Computed values

Formula; Symmetry; System; Functional; Remark; Result; observed
LiCrPBr; P3m1; (11-20) surface, 3.5 Å film; PBEsol; -; maximum site-projected spin moment 2.942 Bohr magnetons; -
Bi3SbSe3Te3; -; neutral Te-site vacancy (next to 4 Bi and 2 Sb) in a sheet, supercell size: 20 atoms, reference: pure elements; PBEsol; -; defect formation energy 1.81 eV; -
barium sulfide (BaS2); C2/c; neutral O at an interstitial site, supercell size: 24 atoms, chemical potential limit: S-rich; MACE-MPA-0+D3(BJ) (machine-learned potential); -; defect formation energy -1.50 eV; -
In3Ga2As5; Imm2; (100) surface, 8.4 Å film; WC; doubtful: it includes the strain energy of another functional's geometry; E_surf 0.61 J/m^2; -
ThTe2I2; C2/m; -; rVV10; -; volume 40.3 Å3/atom; volume = 39.44 Å³/atom (diffraction)
K3Ca2SbO6; Fddd; neutral Sb-on-Ca antisite, 24-atom cell, from the pure elements; PET-OMat-S (machine-learned potential); -; defect formation energy 5.25 eV; -
Hf2S2SeTe; P3m1; Cl substituting for Te, 1 in 4; rVV10; -; D(E) averaged from about 0.4 eV below to about 0.4 eV above EF 0.301 states/eV per atom; -
Ge2CO2; I-4m2; isolated sheet, N = 3 layers; r2SCAN+D3(BJ); -; cleavage energy Ecl 0.47 J/m^2; -
silver gallium tin oxide (AgGaSn2O6); R3; neutral Ga-on-Ag antisite defect, supercell of 40 atoms; r2SCAN; doubtful: the average over energy may be far from the value at the Fermi level itself, and can even change the other way; D(E) averaged from about 0.4 eV below to about 0.4 eV above EF 0.062 states/eV per atom; -
GeSi3O8; P-4; Ga substituting for Si (site 2 of 2), 1 in 6; PBE; -; "net spin magnetization integrated over the cell 1.001 Bohr magnetons; maximum site-projected spin moment 0.361 Bohr magnetons"; -
FeSb2; Pnnm; (010) surface, 16.1 Å film; r2SCAN; doubtful; D(E) averaged from about 0.2 eV below to about 0.2 eV above EF 0.230 states/eV per atom; -
Si4C3Ge; Amm2; neutral Si vacancy (next to 4 C), 48-atom cell; r2SCAN+rVV10; -; D(E) averaged from about 0.4 eV below to about 0.4 eV above EF 0.169 states/eV per atom; -
In2TeSe; P63mc; -; rev-vdW-DF2; doubtful: the gap is so narrow that the bands may be crossed or inverted; computed lowest direct band-gap energy E_dir 0.062 eV; -
hafnium tantalum silicide (HfTaSi2); R-3m; (11-20) surface, 5.5 Å thick; PBE; doubtful: it includes the strain energy of another functional's geometry; E_surf 1.97 J/m^2; -
lead aluminum tin oxide (PbAl2SnO6); R3; -; r2SCAN; -; harmonic mean of the directional hole effective masses 1.825 m0; -
δ-TiN(001) slab; -; 4.2 Å thick; rev-vdW-DF2; doubtful: it includes the strain energy of another functional's geometry; E_surf 1.62 J/m^2; -
Si4Ge3C; P-43m; neutral Ge-site vacancy, supercell of 32 atoms; PBE; -; D(E) averaged from about 0.4 eV below to about 0.4 eV above EF 0.245 states/eV per atom; -
zirconium molybdenum selenide (ZrMoSe4); P-6m2; -; optB86b-vdW; -; D(E) averaged from about 0.4 eV below to about 0.4 eV above EF 0.250 states/eV per atom; -
lithium telluride (Li2Te); -; film with its surfaces parallel to the (111) planes, around 11 angstroms thick, outermost lithium swapped out for sodium; HSE03; -; computed lowest direct band-gap energy E_dir 1.999 eV; -
CdHg5S6; P31m; -; PET-OMat-S (machine-learned potential); -; volume 26.9 Å3/atom; -
Ba2ZrTiO6; P4mm; -; vdW-DF-C09; -; volume 13.8 Å3/atom; -
NaZnAs; P4/nmm; under +2.25% of biaxial strain in the (001) plane; PBE0; -; "computed maximum gap around the Fermi energy 1.883 eV; computed HOMO-LUMO gap 1.883 eV"; -
Al3PAs2; P3m1; -; PBE+D3; -; computed lowest direct band-gap energy E_dir 1.998 eV; -
NbWS3Se; P3m1; Mo-for-Nb substitution, 1 out of 4; PBE+D3(BJ); doubtful; D(E) averaged from about 0.4 eV below to about 0.4 eV above EF 0.325 states/eV per atom; -